{"formula": "CrSBr", "sg": "P4_2/mmc, No. 131", "xc": "r2SCAN+rVV10", "remark": "the magnetic order is undecided", "largest atomic moment [μB]": 2.80, "magnetisation [T]": 0.55, "lead of parallel spins over the best other order [meV per magnetic atom]": 1, "measured": "CrSBr (Pmmn): ordered moment = 3.09 μB (for Cr, at 1.8 K, by neutron diffraction, on a powder); CrSBr (orthorhombic layered van der Waals, Pmmn): saturation moment per atom = 0.9167 μB (single crystal, in a saturating field, magnetization)"}
{"formula": "RbBr2", "sg": "C2/m, No. 12", "xc": "r2SCAN+rVV10", "theoretical least direct gap [eV]": 2.15}
{"formula": "ScRhTe", "sg": "F-43m", "xc": "an optimally tuned hybrid (PBE-based, with a spin-orbit correction)", "theoretical excess of the least direct gap over the band gap, by the optimally tuned hybrid [eV]": 0.00}
{"formula": "VMoB2", "sg": "Amm2, No. 38", "xc": "DFT (r2SCAN)", "energy of formation [eV/atom]": -0.74}